First-principles data

* TiGeO4 [I41/a], neutral antisite Ti on the Ge sublattice (Ti_{Ge}), 24-atom supercell: hybrid DFT (HSE06) calculated widest gap near the Fermi level 4.291 eV, calculated gap between filled and empty levels 4.291 eV
* Al2AsP [P-4m2], neutral P vacancy (V_{P}), 32-atom supercell: DFT (PBE) net spin moment of the cell 0.999 μB, largest spin moment on one atom 0.038 μB
* TaWMo2S8 [Pmm2], neutral antisite Mo on the S sublattice (Mo_{S}) (next to 2 Mo and 1 W), 24-atom host supercell, chemical potentials taken from the elemental phases: r²SCAN+rVV10 formation energy 4.33 eV
* delafossite PtCoO2, (11-20) slab, 5.6 Å slab: PW91 calculated band gap 0.00 eV [lab value: bulk PtCoO2 (delafossite 3R, R-3m): band gap 0 eV (metallic, no gap)]
* monoclinic dicopper tin trisulfide, (010) slab, 17.2 Å slab: hybrid DFT (HSE06) electron affinity 4.74 eV
* TiCo2NiSi5 [Imm2], neutral B interstitial (B_{i}), 36-atom host supercell, chemical potentials taken from the elemental phases: r²SCAN+rVV10 (remark: doubtful: it includes the strain energy of another functional's geometry) formation energy 1.10 eV
* MgZn2S3, (010)-cut slab, parent-cubic {110} orientation, thickness of about 12 Å, with replacement of the outermost sulfur by selenium: PBE0@PBE calculated band gap 4.06 eV
* SnSiGe2O8 [P2]: SevenNet-l3i5 (machine-learned potential) volume 9.8 Å³/atom